Task: estimate the LDA result for the (112̄0) facet of NiAl [P3m1] (8.2 Å slab).
Answer: vacuum work function 4.37 eV
In the lab, NiAl (CsCl structure (B2), Pm-3m) shows a work function of 4.81 eV ((110) face, photoemission low-energy cutoff).

Task: estimate the PBEsol result for the (1 0 0) facet of YCuSb₂ [P4/nmm] (10.6 Å slab).
Answer: vacuum work function 4.21 eV

Q: What does PBEsol give for the (1 0 0) facet of MnFe₂Ni [I4/mmm] (5.2 Å slab) (remark: doubtful)?
A: The vacuum work function is 4.60 eV.

Task: estimate the TASK result for the (101) surface of Nb2Si [I4/mcm] (3.9 Å film).
Answer: vacuum work function 3.53 eV

Task: estimate the vdW-DF2 result for the (100) surface of BaZn2Al5 [Immm] (10.6 Å film).
Answer: vacuum work function 3.79 eV

Q: What does HISS give for the (1 1 0) facet of PdNi₂Al₃ [P4/mmm] (8.2 Å slab) (remark: doubtful)?
A: The vacuum work function is 4.87 eV.

Q: What does r²SCAN+rVV10 give for the (001) surface of Y2NiN2 [I4/mmm] (11.9 Å film)?
A: The vacuum work function is 2.46 eV.

Task: estimate the HSE06 result for the (1 0 0) facet of YOs₂Si₂ [I4/mmm] (6.2 Å slab).
Answer: vacuum work function 4.54 eV

Q: What does r²SCAN give for a substitutional W impurity at the Nb site (13-fold site) in a sheet of Nb₂Se (1 out of 16) (remark: doubtful)?
A: The vacuum work function is 4.00 eV.

Q: What does r²SCAN+rVV10 give for the (1 0 0) facet of W₂Mo₈Cr [C2/m] (22.9 Å slab)?
A: The vacuum work function is 4.36 eV.

Task: estimate the r²SCAN+rVV10 result for the (010) surface of NbRu2NiAl2 [Amm2] (8.4 Å film).
Answer: vacuum work function 4.75 eV

Q: What does r²SCAN give for the (0 1 0) facet of W₃B [Cmcm] (9.2 Å slab)?
A: The vacuum work function is 5.04 eV.

Q: What does WC give for the (100) surface of Pb2CdS3 [Immm] (6.0 Å film)?
A: The vacuum work function is 4.44 eV.

Q: What does r²SCAN give for a (10-10) film of Y3PtIn3Sn2 (about 13 Å thick (on the ordered crystal's own axes), with Ge for the outermost Sn)?
A: The vacuum work function is 3.36 eV.

Q: What does PBEsol give for the (0001) surface of Cu2HfP2 [P-3m1] (12.1 Å film) (remark: doubtful)?
A: The vacuum work function is 4.54 eV.

Q: What does PBEsol give for the (001) surface of RuPS [P21/c] (5.4 Å film)?
A: The vacuum work function is 5.13 eV.

Q: What does r²SCAN give for a (010) film of ScTiGe4 (about 9 Å thick (on the ordered crystal's own axes), with Y for the outermost Sc) (remark: doubtful)?
A: The vacuum work function is 4.07 eV.

Q: What does PBEsol give for the (1 1 0) facet of V₃Mo [Cmcm] (4.9 Å slab)?
A: The vacuum work function is 4.06 eV.

Q: What does PBEsol give for a thin (100)-oriented layer of La₃Pd (~7 Å thick, outermost La replaced by Sm)?
A: The vacuum work function is 2.87 eV.

Task: estimate the HSE06 result for the (112̄0) facet of Pt₃Ag [R3̄m] (6.9 Å slab).
Answer: vacuum work function 4.63 eV

Task: estimate the PBEsol result for the (1 0 0) facet of CoAlGe [P4/nmm] (7.8 Å slab) (remark: doubtful: the differences between the cells may be largely numerical noise or rounding).
Answer: vacuum work function 4.78 eV

Q: What does HSE06 give for the (110) surface of Ru4NiAl5 [P4/mmm] (8.4 Å film)?
A: The vacuum work function is 4.91 eV.

Q: What does PBEsol give for the (101) surface of Zr3Mn2Zn [P4/mmm] (9.1 Å film)?
A: The vacuum work function is 3.60 eV.

Q: What does r²SCAN give for the (1 0 1) facet of Mn₂FeAl₃ [P4/mmm] (10.8 Å slab) (remark: doubtful)?
A: The vacuum work function is 4.15 eV.